{"formula": "monoclinic ordered Ga0.25Al0.75N", "sg": "Cm, No. 8", "case": "biaxially strained by -1% in the (001) plane", "xc": "PBEsol", "electron effective mass [m_e]": 0.28}
{"formula": "LaY2ScO6", "sg": "R3", "xc": "MACE-MPA-0 (machine-learned potential)", "remark": "without LO-TO splitting", "highest zone-center phonon [cm-1]": 587}
{"formula": "trigonal Te", "case": "ε_biax = +2% in the (0001) plane, all other strains zero", "xc": "PBEsol+D3(BJ)", "energy relative to the unstrained cell [meV/atom]": 6.013, "mean in-plane stress, positive in tension [GPa]": 1.579}
{"formula": "nitratine (NaNO3)", "sg": "R-3c, No. 167", "case": "biaxially strained by -3% in the (0001) plane", "experiment": "NaNO3 (R-3c): highest zone-centre phonon = 1384 cm⁻¹ (powder, film, micro-Raman)", "xc": "PBE", "remark": "without LO-TO splitting", "highest zone-center phonon [cm-1]": 1373}
{"formula": "monoclinic ordered Hf0.5Ti0.5C", "sg": "Cm, No. 8", "xc": "PBE", "volume [Å³/atom]": 11.4}
{"formula": "chalcopyrite MgSiP2", "case": "biaxially strained by -1.5% in the (001) plane", "experiment": "unstrained MgSiP2 (I-42d): volume = 20.65 Å³/atom (diffraction)", "xc": "PET-OMAD-S (machine-learned potential)", "volume [Å³/atom]": 20.6}
{"formula": "orthorhombic RbOH", "sg": "Cmcm, No. 63", "xc": "revPBE", "remark": "without LO-TO splitting", "highest zone-center phonon [cm-1]": 3606}
{"formula": "tetragonal TaAlSr2O6", "sg": "P4/mmm, No. 123", "case": "biaxially strained by +1% in the (001) plane", "xc": "PBE", "remark": "doubtful", "hole mass (harmonic mean over directions) [m_e]": 1.437}
{"formula": "Cu3Ag3Sn2", "sg": "R3m", "xc": "PBEsol", "calculated band gap [eV]": 0.00}
{"formula": "monoclinic As2Te3", "sg": "C2/m, No. 12", "experiment": "volume = 28.45 Å³/atom (diffraction)", "xc": "PBE+D3(BJ)", "volume [Å³/atom]": 27.2}
{"formula": "alpha-Ga4GeO8", "sg": "C2/m, No. 12", "experiment": "volume = 10.84 Å³/atom (diffraction)", "xc": "PBE", "volume [Å³/atom]": 11.4}
{"formula": "monoclinic Bi3Sn6I2Cl", "sg": "C2/m, No. 12", "case": "at p = 0.5 GPa", "xc": "PET-OMat-S (machine-learned potential)", "volume [Å³/atom]": 34.3}
{"formula": "tetragonal ZnSr2N2", "sg": "I4/mmm, No. 139", "case": "biaxially strained by -1% in the (100) plane", "xc": "PBEsol", "remark": "doubtful", "static dielectric constant": 17.1}
{"formula": "orthorhombic HgZnSTe", "sg": "Pmm2, No. 25", "case": "+1.5% [100]/[001] shear strain", "xc": "LDA (VWN)", "calculated band gap [eV]": 0.00}
{"formula": "MnP-type PtGe", "experiment": "a = 5.75, b = 3.72, c = 6.11 Å (powder, X-ray diffraction, on the paper's own axes)", "xc": "PBE", "lattice constant a [Å]": 5.830, "lattice constant b [Å]": 3.744, "lattice constant c [Å]": 6.185, "density [g/cm³]": 13.17, "mean distance to the nearest neighbour [Å]": 2.512, "shortest distance from Pt to its first shell of neighbours [Å]": 2.512}
{"formula": "trigonal Si6GeC5", "sg": "P31m, No. 157", "case": "biaxially strained by -1% in the (0001) plane", "xc": "HSE06@PBE", "calculated band gap [eV]": 2.19}
{"formula": "rhombohedral Al5Co", "sg": "R-3c, No. 167", "xc": "PBEsol", "volume [Å³/atom]": 14.3}
{"formula": "monoclinic BiSbSeTe2", "sg": "Cm, No. 8", "case": "biaxially strained by -3% in the (001) plane", "xc": "PET-OMat-S+D3(BJ) (machine-learned potential)", "volume [Å³/atom]": 30.5}
{"formula": "AlB2-type TaB2", "sg": "P6/mmm, No. 191", "experiment": "density = 12.6 g/cm³ (AlB2 type, X-ray density), a = 3.078 Å (hexagonal)", "xc": "r²SCAN", "density [g/cm³]": 12.27, "mean distance to the nearest neighbour [Å]": 2.002, "lattice constant a [Å]": 3.094, "lattice constant c [Å]": 3.308, "mean distance from the Ta site to its 12 nearest neighbours [Å]": 2.434}
{"formula": "trigonal MgSiAs2", "sg": "P3m1, No. 156", "xc": "PBEsol", "remark": "without LO-TO splitting", "highest zone-center phonon [cm-1]": 423}
{"formula": "monoclinic Al2GaInO6", "sg": "Cm, No. 8", "case": "biaxially strained by -1.5% in the (010) plane", "xc": "HSE06@PBE", "calculated smallest direct gap [eV]": 4.730}
{"formula": "trigonal InAgAsCl", "sg": "P3m1, No. 156", "case": "biaxially strained by -2% in the (0001) plane", "xc": "BLYP", "volume [Å³/atom]": 30.4}
{"formula": "D023 ZrAl3", "sg": "I4/mmm", "xc": "PBE", "density of states within about 0.2 eV of the Fermi level [states/eV per atom]": 0.268}
{"formula": "hexagonal Ag3La3Si2Ge", "sg": "P-6, No. 174", "case": "biaxially strained by -1% in the (0001) plane", "xc": "PBE", "calculated band gap [eV]": 0.00}
{"formula": "monoclinic ordered Sn0.5Ge2.5N4", "sg": "Pm, No. 6", "case": "biaxially strained by -2.4% in the (001) plane", "xc": "r²SCAN", "longest distance from Sn to its first shell of neighbours [Å]": 2.024, "strain normal to the (001) plane [%]": 1.730}
{"formula": "trigonal TaScP2", "sg": "P3m1, No. 156", "xc": "PBEsol", "density of states within about 0.4 eV of the Fermi level [states/eV per atom]": 0.329, "energy relative to the P-6m2 order with 30% unlike pairs [meV/atom]": 13.65}
{"formula": "CdIn2GeO6", "sg": "P-6m2", "xc": "r²SCAN+D3(BJ)", "density of states within about 0.2 eV of the Fermi level [states/eV per atom]": 0.072}
{"formula": "orthorhombic Sb2Se3", "sg": "Pnma, No. 62", "case": "+1% strain applied along the [010] axis", "xc": "PET-MAD-S 1.6+D3(BJ) (machine-learned potential)", "energy relative to the unstrained cell [meV/atom]": 0.464, "uniaxial stress, positive in tension [GPa]": 0.532}
{"formula": "trigonal In4Te2SeS", "sg": "P3m1, No. 156", "case": "biaxially strained by +4.5% in the (0001) plane", "xc": "PBE+D3(BJ)", "lattice constant a [Å]": 4.334, "lattice constant c [Å]": 16.33, "density [g/cm³]": 5.162, "mean distance to the nearest neighbour [Å]": 2.760, "shortest distance from S to its first shell of neighbours [Å]": 2.650, "longest distance from S to its first shell of neighbours [Å]": 2.650}
{"formula": "Sc2InHf2N5", "sg": "R-3m", "xc": "LAK", "volume [Å³/atom]": 13.3}
{"formula": "tetragonal Mn2Na2AsP", "sg": "P4mm, No. 99", "xc": "MACE-MPA-0 (machine-learned potential)", "remark": "not the ground state", "formation energy [eV/atom]": -0.40}
{"formula": "Hf4C3N", "sg": "Pm-3m", "xc": "SevenNet-0 (machine-learned potential)", "volume [Å³/atom]": 12.3}